Computed values

InB2Sb2As (P3m1), at 6 GPa | PBEsol | V/N: 19.5 A^3/atom
LiCaGa (P-6m2), -1.6% biaxial strain in the (0001) plane | PBEsol | V/N: 22.0 A^3/atom
ScPb2TaO6 (Pmm2) | PBEsol | V/N: 13.6 A^3/atom
ZrVSe4 (Pc), -3.6% biaxial strain in the (001) plane | PBEsol | V/N: 20.4 A^3/atom
Mg3ZnO4 (P4/mmm) | PBE | V/N: 9.7 A^3/atom
cubic CsPbBr3 (Pm-3m), at 0.5 GPa | PBE+D3 | V/N: 41.2 A^3/atom; vs measured: CsPbBr3 (Pm-3m) at ambient pressure: volume = 40.45 Å³/atom (diffraction)
CdZn3S2Se2 (Cmm2), +0.8% biaxial strain in the (100) plane | Stillinger-Weber (force field) | V/N: 22.8 A^3/atom
CsCl-type PdIn, at 5 GPa | PBE | V/N: 17.4 A^3/atom
Hf3SiO8 (Immm), Imm2 order | SevenNet-0 (machine-learned potential) | V/N: 11.5 A^3/atom
MgCdTe2 (P-4m2), -0.8% uniaxial strain along [001] | PBEsol | V/N: 34.3 A^3/atom
Ba2CuO2Te (P4/mmm), +0.5% uniaxial strain along [001] | PBE | V/N: 23.0 A^3/atom
MoGeSi (I4mm) | optB86b-vdW | V/N: 14.3 A^3/atom
TaWAl10 (P312), -2.4% uniaxial strain along [11-20] | SevenNet-l3i5 (machine-learned potential) | V/N: 15.6 A^3/atom
WMo2 (C2/m), +2% biaxial strain in the (001) plane | EAM (force field) | V/N: 16.1 A^3/atom
Pt2Ge (P63/mmc) | PET-OMat-S (machine-learned potential) | V/N: 16.0 A^3/atom
MgPbZnS3 (P3m1) | PBEsol | V/N: 19.4 A^3/atom